Simulation summary

Q: What does DFT-r2SCAN give for KZnInSe3 (space group Cmcm)?
A: The average volume per atom is 26.7 Å³/atom.

Q: What does DFT-r2SCAN give for Er4O4S3 (space group Amm2) (remark: no self-trapped carrier was found)?
A: The self-trapping energy EST of a hole is 0.00 eV.

Q: What does DFT-r2SCAN give for Zr5Ga2C3 (space group R-3m)?
A: The ΔEf is -0.88 eV/atom.

Task: estimate the PBEsol ΔSCF, scaled to measurement result for BaSi2O2N2 (space group Pbcn).
Answer: estimated E_abs (Ce³⁺, lowest 4f→5d) 3.39 eV

Task: estimate the DFT-r2SCAN result for VCu3Si8P12 (space group P1).
Answer: density 3.20 g/cm³, E_compound − E_competing phases 76 meV/atom and cohesive energy per atom 4.17 eV/atom

Task: estimate the DFT-r2SCAN result for RbLuO2 (space group R-3m).
Answer: ΔEf -2.95 eV/atom

Q: What does DFT-r2SCAN give for V6RuGa (space group Pm-3)?
A: The average volume per atom is 13.3 Å³/atom.

Q: What does DFT-r2SCAN give for the (112) Tl24Hg7SnBr40 surface (space group I-4m2) (remark: perhaps lowered by a distortion)?
A: The surface energy per unit area is 0.12 J/m2.

Task: estimate the DFT-r2SCAN result for the (11-24) MnFeGa surface (space group P6_3/mmc).
Answer: vacuum work function 4.29 eV

Q: What does DFT-r2SCAN give for A15 Nb3Ga (space group Pm-3n)?
A: The minimum site-exchange energy of two unlike atoms is -0.09 eV.

Task: estimate the r2SCAN+U, with Pm³⁺ and U = 5 eV result for Pm2SeO6 (space group P21/c) (U: 5, valence: 3).
Answer: band gap calculated using r²SCAN+U with explicit 4f electrons 3.56 eV

Q: What does DFT-r2SCAN give for Cs2Ga2Sb2O7 (space group P-3m1)?
A: The incompressibility is 45 GPa.

Task: estimate the DFT-r2SCAN result for the (10-17) RbCeTe2 surface (space group R-3m).
Answer: surface energy per unit area 0.33 J/m2

Q: What does r2SCAN+rVV10 give for AgAlP2Se6 (space group P312)?
A: The ΔEf is -0.37 eV/atom.

Measurements on GaSe (ε) find a band gap of 2.0 eV (298 K, direct).
Task: estimate the DFT-HSE06 result for γ′-GaSe (space group R-3m).
Answer: theoretical band gap 1.70 eV

Task: estimate the DFT-PBEsol result for LaAuSb2 (space group P4/nmm).
Answer: ΔEf -0.81 eV/atom